Computed values

With mBJ, we obtain for CsGaS$_2$-mC16 (C2/c, #15) (+1% strain applied along the [010] axis) a theoretical E$_g$^dir of 4.469 eV.
With HSE06@PBE, we obtain for GeC4Si3 (P3m1) (at 10 GPa) a theoretical E$_g$^dir of 3.687 eV.
With HSE06@PBE, we obtain for PbZnSSe (P3m1) (on the lattice of CdZnSSe) a theoretical E$_g$^dir of 1.708 eV.
With HSE06@PBE, we obtain for Cs2Pb2Br3Cl3 (R-3m) (+2% biaxial strain in the (0001) plane, other dimensions held) a theoretical E$_g$^dir of 2.393 eV. When unstrained CsPbBr1.5Cl1.5 (alloy, Pnma) is measured, the band gap is 2.6 eV (diffuse reflectance).
Calculations on CsAuSe (Cmcm) (+2.25% biaxial strain in the (001) plane) with PBE0@PBE yield a theoretical E$_g$^dir of 3.476 eV.
Calculations on a sheet of HgCl2 with PBEsol yield a theoretical E$_g$^dir of 2.552 eV.
Calculations on ordered Mg$_{0.5}$Zn$_{0.5}$Se (P3m1, #156) with GW (G0W0@PBE) yield a theoretical E$_g$^dir of 2.882 eV.
Calculations on ordered Sn$_{0.125}$Si$_{0.375}$Ge$_{0.5}$ (P-4m2, #115) (+0.8% strain applied along the [001] axis) with PBE yield a theoretical E$_g$^dir of 0.358 eV.
Calculations on Cu$_2$InGaO$_4$ (C2/m, #12) (-1% strain applied along the [001] axis) with PBEsol yield a theoretical E$_g$^dir of 0.683 eV.
Calculations on zinc blende cadmium telluride (+2.4% biaxial strain parallel to (001)) with GW (G0W0@LDA) yield a theoretical E$_g$^dir of 0.977 eV. Experimentally, unstrained CdTe (zinc blende, F-43m) has a band gap of 1.5 eV.
Calculations on Mg2ZnO3 (P-3m1) (-1.5% uniaxial strain along [0001]) with PBE yield a theoretical E$_g$^dir of 3.072 eV.
Calculations on ordered In$_{0.25}$Ga$_{0.75}$N (Pm, #6) (-2% strain applied along the [010] axis) with SCAN yield a theoretical E$_g$^dir of 1.202 eV. Experimentally, In0.25Ga0.75N (alloy, wurtzite, P63mc) has a band gap of 2.71 eV (film, spectroscopic ellipsometry).